Simulation summary

Task: estimate the HSEsol result for 2H-CuAlO2 (under biaxial strain of -0.8% in the (10-10) plane).
Answer: lowest optical phonon at the zone centre (negative if imaginary) 66.26 cm⁻¹

Q: What does r²SCAN give for ZnSnO3 [R32]?
A: The energy of formation is -1.72 eV/atom.

Task: estimate the r²SCAN result for orthorhombic Ba2PtO4 [Pbam].
Answer: lowest optical phonon at the zone centre (negative if imaginary) 52.10 cm⁻¹

Task: estimate the HISS result for tetragonal KAuSe2 [P4/mbm].
Answer: calculated smallest direct gap 2.397 eV

Q: What does PBEsol give for monoclinic HfMo2O8 [C2/c] (under biaxial strain of -1% in the (001) plane)?
A: The energy relative to the unstrained cell is 1.658 meV/atom and the mean in-plane stress, positive in tension is -2.116 GPa.

Q: What does LDA give for tetragonal SrMg2PtGe [I4mm]?
A: The calculated band gap is 0.00 eV.

Q: What does rev-vdW-DF2 give for BaAu2Te2 [P-3m1]?
A: The volume is 31.2 Å³/atom.

Task: estimate the PBEsol result for tetragonal ordered Rb0.5Li0.5Cl [P4/nmm].
Answer: volume 25.3 Å³/atom

Q: What does r²SCAN+rVV10 give for tetragonal Ru4PtAl5 [P4/mmm]?
A: The calculated band gap is 0.00 eV.

Q: What does LDA give for NaLiSe [P4/nmm]?
A: The lowest optical phonon at the zone centre (negative if imaginary) is 101.9 cm⁻¹.

Q: What does rigid-ion Morse (force field) give for zincblende SrO?
A: The volume is 23.2 Å³/atom.
In experiments on SrO (Fm-3m), the volume is 17.19 Å³/atom (298 K, diffraction).

Task: estimate the PBEsol result for orthorhombic In3SbTe2 [Immm] (at 2 gigapascals).
Answer: volume 27.5 Å³/atom

Q: What does r²SCAN+rVV10 give for rhombohedral GeSbSe3 [R3m]?
A: The volume is 24.7 Å³/atom.

Task: estimate the HSE06 result for hexagonal TaNi5 [P-62m] (uniaxial strain ∥ [0001]: -3%).
Answer: calculated band gap 0.00 eV

Task: estimate the AK13 result for Y2ScInN4 [Pmm2] (-1.2% uniaxial strain along [001]).
Answer: calculated band gap 1.48 eV

Task: estimate the r²SCAN result for monoclinic Ca4PNBr2 [P2/m].
Answer: mean distance from the N site to its 6 nearest neighbours 2.543 Å